1. cubic trimanganese silicide (Mn3Si) (Pm-3n), lattice fixed to that of Mo3Si: r2SCAN meta-GGA magnetic moment per atom 2.75 μ_B/atom
2. Hf4Nb4Mo (I4/mmm): r2SCAN meta-GGA average volume per atom 19.4 Å³ per atom
3. monoclinic CrNiPdPt (P2/m), biaxially strained by +0.8% in the (010) plane: DFT (PBEsol) average volume per atom 13.4 Å³ per atom
4. AuScO2 (R-3m): HSE06 hybrid DFT theoretical band gap 2.95 eV
5. RuAg2O2F4 (C2/m), -3% biaxial strain in the (010) plane: TPSSh theoretical band gap 1.59 eV
6. orthorhombic AuFe8 (Immm), AFM stacking of FM (001) layers: HSE03 magnetic moment per atom 0.00 μ_B/atom
7. cubic Li9NTe3 (Pm-3m): HLE16 electron effective mass 0.43 m0
8. cubic xenon (Xe) (Fm-3m), pressure: 4 GPa: PBEsol+D3 average volume per atom 40.0 Å³ per atom
9. rhombohedral GaMnRhRu (R3m), pressure: 3 GPa: DFT (PBEsol) average volume per atom 13.0 Å³ per atom
10. Ba2SrAl2SnO9 (P-3m1): N12 average volume per atom 12.1 Å³ per atom
11. Co2Pt3 (R-3m): DFT (PBEsol) density of states N(E) averaged over approximately E_F ± 0.2 eV 1.181 states/eV per atom, spin polarization near the Fermi level -32.13 %, maximum spin magnetic moment on a single atom 1.809 Bohr magnetons
12. TaHfW2 (Fm-3m), on the lattice of TaNbW2: r2SCAN meta-GGA K_0 254 GPa
13. cubic rubidium (Rb) (Im-3m): r2SCAN+rVV10 theoretical band gap 0.00 eV; vs lab value: band gap = 0 eV (a metal, no gap)
14. monoclinic NiTe4Ti2 (C2/m): r2SCAN meta-GGA ΔH_f -0.65 eV atom⁻¹
15. monoclinic Cd3SSe3Sn2Te (Cm): HSE06 hybrid DFT theoretical density 5.238 g/cc, average nearest-neighbor distance 2.670 Å, lattice constant a 21.25 Å, cell length b 4.428 Å, c-axis lattice parameter 6.577 Å, conventional-cell β 95.70 °
16. rhombohedral Au3Pt4 (R3): EAM (force field) lowest zone-centre optic mode frequency (negative when imaginary) 70.75 cm^-1
17. Bi2AsS (R-3m): SCAN density of states N(E) averaged over approximately E_F ± 0.2 eV 0.501 states/eV per atom, mean carrier speed at the Fermi energy 8.770 10⁵ m/s
18. trigonal IrO6RbSb (P312), applied [11-20]–[0001] shear of +3.6%: N12 magnetic moment per atom 0.30 μ_B/atom
19. trigonal BInN2 (P-3m1): HSE06 hybrid DFT (remark: doubtful: it includes the strain energy of another functional's geometry) ΔH_f 0.61 eV atom⁻¹
20. rhombohedral Cr3GaRhV3 (R3): PET-OMat-S (machine-learned potential) C44 110.3 GPa, Poisson's ratio (Hill) 0.280, longitudinal acoustic velocity (polycrystalline average) 6.501 km s⁻¹, v_t (polycrystal) 3.595 km s⁻¹, Debye temperature (elastic) 508.3 K
21. trigonal Mg5Pb3S8 (P3m1): r2SCAN meta-GGA m_h* (harmonic average over directions) 2.806 m0
22. monoclinic C6HfMo2V4Zr (Pm): DFT (PBEsol) theoretical band gap 0.00 eV
23. triclinic C5H5NS3 (P-1): optPBE-vdW electron effective mass 1.13 m0
24. La2TiZnAs2O2 (P-4m2): PBEsol+DMFT largest persistent d-electron local moment in the paramagnet 0.477 Bohr magnetons, largest instantaneous d-electron local moment 1.696 Bohr magnetons, mass enhancement factor 1.339